Simulation summary

Q: What does PET-MAD, harmonic, on a structure that the potential relaxed and DFT didn't give for monoclinic Ta₂VN₅ in C2/m?
A: The wavenumber of the lowest-lying q = 0 optical phonon computed with an ML potential (negative for an unstable mode) is -116 cm-1, the MLIP highest zone-center phonon frequency without the non-analytical correction is 941 cm-1, the lowest cell-doubling zone-boundary phonon frequency (MLIP, imaginary modes shown as negative) is -116 cm-1, the wavenumber of the largest imaginary mode from a machine-learned force field (written as negative, 0 if absent) is -116 cm-1 and the maximum phonon frequency (machine-learning potential) is 996 cm-1.

Task: estimate the r2SCAN+DMFT at 600 K result for orthorhombic Ca₂VO₄ in Cmce (double counting: following, bands: r2scan, kelvin: 600).
Answer: magnetic-ion contribution to the states at the poorer edge of that gap 0.00 %

Experiment gives WO2 (P21/c) a volume of 11.09 Å³/atom (diffraction).
Task: estimate the r2SCAN meta-GGA result for monoclinic WO₂ in P2₁/m (spin polarisation off).
Answer: V/N 12.5 Å^3/atom

Task: estimate the r2SCAN meta-GGA result for tetragonal Lu₃ScV₄Ge₄ in P4mm.
Answer: site magnetic moment (max.) 1.94 Bohr magnetons, spontaneous magnetization 0.00 T, abs(P(EF)) 0.00 % and energetic preference for ferromagnetism over the lowest-lying alternative ordering -225 meV per magnetic atom

Q: What does r2SCAN meta-GGA give for orthorhombic Ag₅Au₃Si₂ in Pmma (spin polarisation off)?
A: The V/N is 18.0 Å^3/atom.

When AlV2O4 (Fd-3m) is measured, the volume is 9.82 Å³/atom (diffraction).
Task: estimate the HSE06 hybrid DFT result for tetragonal AlV₂O₄ in I4₁md.
Answer: V/N 10.0 Å^3/atom

Q: What does r2SCAN meta-GGA give for cubic Laves phase LaNi₂?
A: The total magnetic moment per atom is 0.00 μB per atom.

Task: estimate the r2SCAN+rVV10 result for orthorhombic Rh₃SbTe₅ in Pmn2₁.
Answer: V/N 23.5 Å^3/atom

Task: estimate the r2SCAN meta-GGA result for monoclinic Dy₂Mo₃Si₄ in P2₁/c.
Answer: V/N 16.7 Å^3/atom

Task: estimate the r2SCAN+U result for monoclinic Sr₄Co₃RuO₁₂ in P2/m.
Answer: site magnetic moment (max.) 2.82 Bohr magnetons, spontaneous magnetization 0.00 T, abs(P(EF)) 0.00 % and energetic preference for ferromagnetism over the lowest-lying alternative ordering -15 meV per magnetic atom

Q: What does r2SCAN meta-GGA give for orthorhombic HoTi₂Al in Cmmm (remark: 4f moments left out; the magnetic order is undecided)?
A: The total magnetic moment per atom is 0.08 μB per atom.

Q: What does r2SCAN+rVV10 give for MoNSeO7 in P21/c?
A: The computed band-gap energy is 2.46 eV.

Q: What does r2SCAN+DMFT at 600 K with a fixed double counting, paramagnetic give for Hf2Ti3Co8Sn3 in Pm-3m (double counting: fixed, bands: r2scan, kelvin: 600)?
A: The paramagnetic DMFT band gap is 0.0 eV, the largest long-lived local moment along one axis in paramagnetic DMFT is 0.39 Bohr magnetons and the highest DMFT-calculated instantaneous local moment along the quantization axis is 1.55 Bohr magnetons.

Q: What does r2SCAN+rVV10 give for monoclinic RuPSe in P2₁/c?
A: The computed band-gap energy is 1.42 eV.

Q: What does r2SCAN+DMFT at 600 K with a fixed double counting, paramagnetic give for orthorhombic MnP₂ in Pnnm (double counting: fixed, bands: r2scan, kelvin: 600)?
A: The paramagnetic DMFT band gap is 0.0 eV, the largest long-lived local moment along one axis in paramagnetic DMFT is 0.95 Bohr magnetons and the highest DMFT-calculated instantaneous local moment along the quantization axis is 1.99 Bohr magnetons.

Task: estimate the r2SCAN meta-GGA result for Li2MnGe in I4/mmm.
Answer: theoretical density 3.95 g/cm³, E_compound − E_competing phases 207 meV atom⁻¹, crystal binding energy relative to isolated atoms 2.73 eV per atom and total DOS at the Fermi energy 0.17 per eV per atom

Task: estimate the HSE06 hybrid DFT result for SrMn2As2 in I4/mmm.
Answer: computed band-gap energy 1.04 eV

Q: What does r2SCAN meta-GGA give for Ba2Sb2Te5 in Pnma?
A: The V/N is 36.8 Å^3/atom.

Q: What does r2SCAN meta-GGA give for orthorhombic Ba₂Zn₃Se₅ in Cmc2₁?
A: The computed smallest valence-to-conduction band separation at the same k-point is 1.92 eV.

Q: What does HSE06 hybrid DFT give for monoclinic LaSbSe in C2/m?
A: The computed band-gap energy is 0.00 eV.

Q: What does r2SCAN meta-GGA give for orthorhombic WFeSi in Cmcm?
A: The V/N is 12.3 Å^3/atom.

Q: What does r2SCAN meta-GGA give for trigonal LiFeAlH₆ in P312?
A: The V/N is 7.7 Å^3/atom.

Task: estimate the r2SCAN+rVV10 result for monoclinic CuTiSbS₄ in P2₁/m.
Answer: computed smallest valence-to-conduction band separation at the same k-point 0.15 eV

Q: What does r2SCAN+rVV10 give for trigonal AlSiSe₃ in P3̄1m?
A: The bulk modulus K is 37 GPa.

Q: What does r2SCAN meta-GGA give for tetragonal LuFe₂Ge₂ in I4/mmm?
A: The theoretical density is 8.89 g/cm³, the E_compound − E_competing phases is -21 meV atom⁻¹, the crystal binding energy relative to isolated atoms is 4.70 eV per atom and the total DOS at the Fermi energy is 0.32 per eV per atom.

Q: What does r2SCAN meta-GGA give for TbVO3 in Pnma?
A: The ΔEf is -3.33 eV per atom.

Task: estimate the optB86b-vdW result for tetragonal Cu₂GeSb₂S₆ in I4̄2m.
Answer: total magnetic moment per atom 0.00 μB per atom

Q: What does r2SCAN+U give for CuFeInO4 in Cm?
A: The V/N is 11.7 Å^3/atom.

Task: estimate the r2SCAN meta-GGA result for hexagonal Co₄Ni₃B₃ in P6₃mc.
Answer: theoretical density 8.22 g/cm³, E_compound − E_competing phases 67 meV atom⁻¹, crystal binding energy relative to isolated atoms 5.29 eV per atom and total DOS at the Fermi energy 0.66 per eV per atom

Task: estimate the the RPA on a reaction (on r2SCAN's orbitals) result for tetragonal ZnGeP₂ in P4̄m2 (reaction: release_Zn).
Answer: RPA energy change ΔE on decomposition yielding solid Zn 0.94 eV per Zn atom

Q: What does r2SCAN meta-GGA give for the (101) facet of tetragonal FeZn in P4/mmm?
A: The work function Φ is 4.71 eV.

Q: What does r2SCAN meta-GGA give for tetragonal GdScV₂Ge₂ in I4mm?
A: The bulk modulus K is 86 GPa.